| crystal | space group | system | method | result | expt. |
|---|---|---|---|---|---|
| GeRu4Si3 | R3 | - | DFT (PBEsol) | elastic stiffness coefficient c33 398.7 GPa; elastic stiffness coefficient c44 96.35 GPa | - |
| HfO8Sn2Zr | P-4m2 | - | DFT (PBEsol) | elastic stiffness coefficient c33 222.1 GPa; elastic stiffness coefficient c44 23.99 GPa; Poisson's ratio (Voigt–Reuss–Hill average) 0.387; longitudinal wave velocity of the polycrystalline aggregate 6.055 km/s; transverse elastic wave velocity in the polycrystal 2.598 km/s; θD from the mean sound velocity 362.8 K | - |
| Ca2HfO6Zr | P4/mmm | - | DFT (PBE) | elastic stiffness coefficient c33 341.3 GPa; elastic stiffness coefficient c44 66.32 GPa; Poisson's ratio (Voigt–Reuss–Hill average) 0.268; longitudinal wave velocity of the polycrystalline aggregate 7.266 km/s; transverse elastic wave velocity in the polycrystal 4.089 km/s; θD from the mean sound velocity 562.2 K | - |
| SSeTi | P3m1 | fixed HfSSe cell | optB88-vdW | elastic stiffness coefficient c33 17.32 GPa; elastic stiffness coefficient c44 8.88 GPa; Poisson's ratio (Voigt–Reuss–Hill average) 0.144 | - |
| Cl4Cu2Hg | I-42m | - | r2SCAN meta-GGA | elastic stiffness coefficient c33 23.72 GPa; elastic stiffness coefficient c44 0.90 GPa; Poisson's ratio (Voigt–Reuss–Hill average) 0.432 | - |
| CuAl2 | I4/mmm | - | r2SCAN meta-GGA | elastic stiffness coefficient c33 161.9 GPa; elastic stiffness coefficient c44 15.91 GPa; Poisson's ratio (Voigt–Reuss–Hill average) 0.388; longitudinal wave velocity of the polycrystalline aggregate 5.655 km/s; transverse elastic wave velocity in the polycrystal 2.421 km/s; θD from the mean sound velocity 336.6 K | CuAl2 (I4/mcm): Poisson's ratio 0.34, Debye temperature 402 K (single crystal, from elastic constants, pulse-echo-overlap elastic constants at 4.2 K) |
| Cd3S2Se | P-3m1 | - | r2SCAN meta-GGA | elastic stiffness coefficient c33 124.7 GPa; elastic stiffness coefficient c44 38.03 GPa; Poisson's ratio (Voigt–Reuss–Hill average) 0.296; longitudinal wave velocity of the polycrystalline aggregate 4.495 km/s; transverse elastic wave velocity in the polycrystal 2.419 km/s; θD from the mean sound velocity 290.7 K | - |
| gallium mononitride (GaN) | P-6m2 | - | rev-vdW-DF2 | elastic stiffness coefficient c33 26.33 GPa; elastic stiffness coefficient c44 15.37 GPa | - |
| Al3P2Sb | P3m1 | - | r2SCAN meta-GGA | elastic stiffness coefficient c33 155.2 GPa; elastic stiffness coefficient c44 37.41 GPa; Poisson's ratio (Voigt–Reuss–Hill average) 0.258; Vickers hardness HV from an empirical formula 6.555 GPa; longitudinal wave velocity of the polycrystalline aggregate 6.501 km/s; transverse elastic wave velocity in the polycrystal 3.712 km/s | - |
| Cd2S3Zn | P3m1 | - | DFT (PBE) | elastic stiffness coefficient c33 105.4 GPa; elastic stiffness coefficient c44 17.97 GPa; Poisson's ratio (Voigt–Reuss–Hill average) 0.340; longitudinal wave velocity of the polycrystalline aggregate 4.371 km/s; transverse elastic wave velocity in the polycrystal 2.152 km/s; θD from the mean sound velocity 249.7 K | - |
| CuNaSc2Te4 | P4/mmm | - | DFT (PBE) | elastic stiffness coefficient c33 113.6 GPa; elastic stiffness coefficient c44 18.70 GPa; Poisson's ratio (Voigt–Reuss–Hill average) 0.290; longitudinal wave velocity of the polycrystalline aggregate 3.961 km/s; transverse elastic wave velocity in the polycrystal 2.154 km/s; θD from the mean sound velocity 241.9 K | - |
| BiSbSTe2 | R3m | - | PBE+D3(BJ) | elastic stiffness coefficient c33 45.00 GPa; elastic stiffness coefficient c44 28.03 GPa; Poisson's ratio (Voigt–Reuss–Hill average) 0.243 | - |
| K2NiF4-type barium orthoplumbate | - | - | DFT (PBE) | elastic stiffness coefficient c33 169.5 GPa; elastic stiffness coefficient c44 37.05 GPa; Poisson's ratio (Voigt–Reuss–Hill average) 0.285; longitudinal wave velocity of the polycrystalline aggregate 4.501 km/s; transverse elastic wave velocity in the polycrystal 2.470 km/s; θD from the mean sound velocity 310.0 K | - |
| SrPbHf2O6 | P4/mmm | - | DFT (PBEsol) | elastic stiffness coefficient c33 365.9 GPa; elastic stiffness coefficient c44 77.31 GPa; Poisson's ratio (Voigt–Reuss–Hill average) 0.267; longitudinal wave velocity of the polycrystalline aggregate 5.867 km/s; transverse elastic wave velocity in the polycrystal 3.308 km/s; θD from the mean sound velocity 456.9 K | - |
| 2H-tungsten(IV) sulfide | P63/mmc | - | rVV10 | elastic stiffness coefficient c33 57.36 GPa; elastic stiffness coefficient c44 14.35 GPa; Poisson's ratio (Voigt–Reuss–Hill average) 0.233 | - |
| layered lithium cobaltate | R-3m | - | r2SCAN meta-GGA | elastic stiffness coefficient c33 242.2 GPa; elastic stiffness coefficient c44 67.42 GPa; Poisson's ratio (Voigt–Reuss–Hill average) 0.242; longitudinal wave velocity of the polycrystalline aggregate 7.667 km/s; transverse elastic wave velocity in the polycrystal 4.472 km/s; θD from the mean sound velocity 740.2 K | Poisson's ratio 0.24 (pulse-echo ultrasound), longitudinal speed of sound 6.961 km/s (polycrystal, 95% dense, ultrasonic pulse-echo), transverse speed of sound 4.09 km/s (roughly, at 95% of full density, by pulse-echo ultrasound, on a textured polycrystal) |
| beta-trisilicon tetranitride | - | starting from the P63/m structure | BLYP | elastic stiffness coefficient c33 508.3 GPa; elastic stiffness coefficient c44 104.2 GPa | C33 600 GPa (β, single crystal, single-crystal grains in sintered ceramic), C44 124 GPa (β, whiskers) |
| Ba4Al2TaNbO12 | I4/mmm | - | r²SCAN+rVV10 | elastic stiffness coefficient c33 251.7 GPa; elastic stiffness coefficient c44 133.5 GPa | - |
| AsB2P | P-4m2 | - | DFT-LDA | elastic stiffness coefficient c33 306.5 GPa; elastic stiffness coefficient c44 164.8 GPa; Poisson's ratio (Voigt–Reuss–Hill average) 0.145; Vickers hardness HV from an empirical formula 21.68 GPa; longitudinal wave velocity of the polycrystalline aggregate 9.038 km/s; transverse elastic wave velocity in the polycrystal 5.825 km/s | - |
| Cu2InGaO4 | P-3m1 | - | DFT (PBE) | elastic stiffness coefficient c33 368.8 GPa; elastic stiffness coefficient c44 23.70 GPa; Poisson's ratio (Voigt–Reuss–Hill average) 0.355; longitudinal wave velocity of the polycrystalline aggregate 5.526 km/s; transverse elastic wave velocity in the polycrystal 2.618 km/s; θD from the mean sound velocity 374.8 K | - |
| zinc monoxide (ZnO) | - | - | DFT (PBE) | elastic stiffness coefficient c33 196.6 GPa; elastic stiffness coefficient c44 36.95 GPa; Poisson's ratio (Voigt–Reuss–Hill average) 0.356; longitudinal wave velocity of the polycrystalline aggregate 5.814 km/s; transverse elastic wave velocity in the polycrystal 2.748 km/s; θD from the mean sound velocity 397.6 K | C33 210.9 GPa (single crystal), C44 44.3 GPa (wurtzite), Poisson's ratio 0.34, longitudinal speed of sound 5.96 km/s (Voigt-Reuss-Hill average of measured elastic constants), transverse speed of sound 2.945 km/s (300 K), Debye temperature 415.8 K (wurtzite, single crystal, 293 K, from elastic constants, ultrasonic pulse) |
| 2H-gallium monoarsenide | - | fixed AlAs cell | PBE+D3 | elastic stiffness coefficient c33 157.8 GPa; elastic stiffness coefficient c44 32.47 GPa; Poisson's ratio (Voigt–Reuss–Hill average) 0.261; longitudinal wave velocity of the polycrystalline aggregate 4.915 km/s; transverse elastic wave velocity in the polycrystal 2.795 km/s; θD from the mean sound velocity 324.4 K | unstrained GaAs (F-43m): Poisson's ratio 0.24, longitudinal speed of sound 5.24 km/s, transverse speed of sound 3.35 km/s (single crystal, 300 K, piezoelectrically active shear mode); unstrained GaAs (zinc blende, F-43m): Debye temperature 360 K (calorimetric) |
| chalcopyrite magnesium silicon arsenide | - | - | DFT (PBEsol) | elastic stiffness coefficient c33 68.01 GPa; elastic stiffness coefficient c44 40.95 GPa; Poisson's ratio (Voigt–Reuss–Hill average) 0.311; longitudinal wave velocity of the polycrystalline aggregate 5.239 km/s; transverse elastic wave velocity in the polycrystal 2.742 km/s; θD from the mean sound velocity 319.4 K | - |
| AsB2N | P3m1 | fixed B2NP cell | DFT-LDA | elastic stiffness coefficient c33 787.1 GPa; elastic stiffness coefficient c44 149.1 GPa | - |
| C2MoTa | P4/mmm | - | DFT (PBE) | elastic stiffness coefficient c33 672.6 GPa; elastic stiffness coefficient c44 154.9 GPa | - |
| delafossite AlAuO2 | R-3m | - | DFT (PBE) | elastic stiffness coefficient c33 447.4 GPa; elastic stiffness coefficient c44 35.70 GPa; Poisson's ratio (Voigt–Reuss–Hill average) 0.316; longitudinal wave velocity of the polycrystalline aggregate 5.390 km/s; transverse elastic wave velocity in the polycrystal 2.794 km/s; θD from the mean sound velocity 412.8 K | - |
| Cu2GaO4Y | P-3m1 | - | DFT (PBEsol) | elastic stiffness coefficient c33 363.8 GPa; elastic stiffness coefficient c44 17.92 GPa; Poisson's ratio (Voigt–Reuss–Hill average) 0.379; longitudinal wave velocity of the polycrystalline aggregate 5.710 km/s; transverse elastic wave velocity in the polycrystal 2.522 km/s; θD from the mean sound velocity 359.2 K | - |
| AlInO3 | R32 | - | r2SCAN meta-GGA | elastic stiffness coefficient c33 318.0 GPa; elastic stiffness coefficient c44 88.48 GPa; Poisson's ratio (Voigt–Reuss–Hill average) 0.303; longitudinal wave velocity of the polycrystalline aggregate 7.554 km/s; transverse elastic wave velocity in the polycrystal 4.018 km/s; θD from the mean sound velocity 609.6 K | - |
| magnesium silicon nitride (MgSiN2) | R3m | fixed MgGeN2 cell | PBE+D3(BJ) | elastic stiffness coefficient c33 236.0 GPa; elastic stiffness coefficient c44 54.32 GPa; Poisson's ratio (Voigt–Reuss–Hill average) 0.211; longitudinal wave velocity of the polycrystalline aggregate 8.005 km/s; transverse elastic wave velocity in the polycrystal 4.844 km/s; θD from the mean sound velocity 691.1 K | unstrained MgSiN2 (Pna21): Poisson's ratio 0.246 (powder), longitudinal speed of sound 10.33 km/s (polycrystal), transverse speed of sound 5.99 km/s (polycrystal), Debye temperature 900 K (polycrystal, from elastic constants) |
| β-copper monochloride | - | - | DFT (PBE) | elastic stiffness coefficient c33 79.18 GPa; elastic stiffness coefficient c44 9.41 GPa; Poisson's ratio (Voigt–Reuss–Hill average) 0.398; longitudinal wave velocity of the polycrystalline aggregate 3.899 km/s; transverse elastic wave velocity in the polycrystal 1.604 km/s; θD from the mean sound velocity 199.2 K | CuCl (sphalerite, F-43m): Debye temperature 240 K (300 K); CuCl (zincblende, F-43m): Poisson's ratio 0.396 (Hill average from single-crystal stiffnesses, ultrasonic pulse), longitudinal speed of sound 3.512 km/s (Hill average from single-crystal stiffnesses, ultrasonic pulse), transverse speed of sound 1.456 km/s (Hill average from single-crystal stiffnesses, ultrasonic pulse) |
| Al2BaO12Pb3Ta2 | I4mm | - | DFT (PBEsol) | elastic stiffness coefficient c33 283.6 GPa; elastic stiffness coefficient c44 112.0 GPa; Poisson's ratio (Voigt–Reuss–Hill average) 0.251; longitudinal wave velocity of the polycrystalline aggregate 5.987 km/s; transverse elastic wave velocity in the polycrystal 3.452 km/s; θD from the mean sound velocity 494.5 K | - |
| PbFCl-type yttrium oxide chloride | - | fixed PrOCl cell | DFT (PBEsol) | elastic stiffness coefficient c33 21.16 GPa; elastic stiffness coefficient c44 11.96 GPa; Poisson's ratio (Voigt–Reuss–Hill average) 0.282; longitudinal wave velocity of the polycrystalline aggregate 3.459 km/s; transverse elastic wave velocity in the polycrystal 1.905 km/s; θD from the mean sound velocity 242.3 K | - |